Computed values

hybrid DFT (HSE06) run on orthorhombic lithium manganese(II) phosphate (Pnma, no. 62) finished: clamped-ion dielectric permittivity ε(∞) = 2.78
DFT (LDA) run on CdCl2-type nickelous chloride (R-3m, no. 166) finished: clamped-ion dielectric permittivity ε(∞) = 7.68
PBE+U run on trigonal Mn4Nb2O9 (P-3c1, no. 165) finished: clamped-ion dielectric permittivity ε(∞) = 5.05
RPBE run on rocksalt sodium bromide (Fm-3m, no. 225) finished: clamped-ion dielectric permittivity ε(∞) = 2.68 [experiment: electronic permittivity = 2.6]